DFT results

HSE06@PBE predicts that Ga2TeSe [No. 160] (-1.5% biaxial strain parallel to (0001)) (remark: doubtful: the step to a band edge, which was taken from another method's bands, may not hold here) has a calculated lowest direct band-gap energy E_dir of 1.054 eV. Measurements on GaTe0.5Se0.5 (alloy, monoclinic, C2/m) find a band gap of 1.8 eV (nanostructure, photoluminescence).

PBEsol gives ilmenite-type zinc metastannate [No. 148] (+1.5% biaxial strain parallel to (0001)) (remark: without LO-TO splitting) a maximum zone-center phonon frequency (no LO-TO splitting) of 589 1/cm.

PBEsol gives Ti3TaSi4 [Pmmm] a density of 6.259 g/cm^3, an average nearest-neighbor distance of 2.586 Å, a unit-cell parameter a of 3.558 Å, a lattice parameter b of 4.313 Å, a c-axis lattice parameter of 7.554 Å and an average distance from the Ta site to its 12 nearest neighbors of 2.763 Å.

PBE+D3 predicts that RbInH4 [No. 119] has an electron band mass of 0.41 m_e.

PBE gives Zn3SSeTe [No. 44] a reciprocal of the direction-averaged inverse hole effective mass of 0.230 m_e.

PET-OMAD-S (machine-learned potential) gives InGaAlP3 [No. 44] a cell volume per atom of 22 Å³/atom.

PBEsol predicts that SrCaCd4Bi4 [No. 10] (+1.5% biaxial strain parallel to (001)) has a distance from bismuth to the furthest atom in its first coordination sphere of 3.406 Å and an out-of-plane strain ε⊥ for the (001) orientation of -1.247 %.

PW91 gives TiGeO4 [No. 65] (+2% equibiaxial strain in (100), other strain components zero) an energy relative to the unstrained structure of 13.43 meV per atom and a mean in-plane stress (negative in compression) of 10.58 GPa.

r2SCAN predicts that NaLuS2 [R-3m] (+2.4% shear strain between [1-100] and [11-20]) (remark: doubtful) has an electron band mass of 0.51 m_e.

PET-OMat-S (machine-learned potential) gives Fe2CoNiB2 [Pma2] (+0.5% biaxial strain in the (001) plane) an energy relative to the unstrained structure of 0.495 meV per atom and a mean in-plane stress (negative in compression) of 1.777 GPa.

PBE gives CsH2PO4 [P21/m] (+1.5% biaxial strain in the (001) plane, other dimensions held) an average nearest-neighbor distance of 1.489 Å, a shortest center-to-vertex distance in the O coordination polyhedron of 1.015 Å and a distance from oxygen to the furthest atom in its first coordination sphere of 1.602 Å.

PET-OMat-S (machine-learned potential) gives SrTiGa4 [P6/mmm] a cell volume per atom of 21 Å³/atom.

SCAN gives GaAlAs2 [No. 5] (remark: doubtful: it includes the strain energy of another functional's geometry) a total-energy difference E − E(ordered C222) of -0.479 meV per atom.

PBEsol gives GeSi15 [No. 38] (+1% biaxial strain parallel to (010)) a cell volume per atom of 21 Å³/atom.

PET-OMat-S (machine-learned potential) gives NiNb2Se6 [No. 136] (remark: without LO-TO splitting) a maximum zone-center phonon frequency (no LO-TO splitting) of 286 1/cm.

PBEsol gives Ti2Ta2Ru5Ni [No. 99] an electronic density of states near the Fermi level (within about 0.2 eV) of 0.726 states/eV per atom, a spin polarisation of the electronic states near the Fermi level of -15.49 % and a largest local magnetic moment (spin contribution) of 0.318 Bohr magnetons.

LDA gives KNaH4N2 [Pm] (at 3 GPa) an electron band mass of 0.39 m_e.

PBE gives Ag3Cu3Bi2 [No. 25] (+1.5% biaxial strain parallel to (001)) a distance from silver to the furthest atom in its first coordination sphere of 3.236 Å and an out-of-plane strain ε⊥ for the (001) orientation of -2.921 %.

PBE gives Ta2NbSi6 [No. 21] (at a pressure of 5 GPa) a cell volume per atom of 14 Å³/atom.

SevenNet-0 (machine-learned potential) predicts that TaNbCo4 [No. 187] (+1.2% biaxial strain parallel to (0001)) has a cell volume per atom of 13 Å³/atom.

r2SCAN gives HfC (hafnium monocarbide) [No. 186] an E_form of -0.6 eV per atom. As measured, HfC (fcc metal sublattice, Fm-3m) has a formation enthalpy of -1.08 eV/atom (298 K).

PET-OMAD-S (machine-learned potential) predicts that TlAu3S2 [C2/m] has a cell volume per atom of 24 Å³/atom.

PET-MAD-S 1.6 (machine-learned potential) gives an atomically thin sheet of MoSeTe (+1.5% in-plane biaxial strain) (remark: without LO-TO splitting) a maximum zone-center phonon frequency (no LO-TO splitting) of 310 1/cm.

PBEsol gives NiZnGa2 [P-3m1] a unit-cell parameter a of 3.850 Å, a c-axis lattice parameter of 4.818 Å, a density of 7.075 g/cm^3, an average nearest-neighbor distance of 2.411 Å, a shortest center-to-vertex distance in the Ga coordination polyhedron of 2.412 Å and a distance from gallium to the furthest atom in its first coordination sphere of 2.907 Å.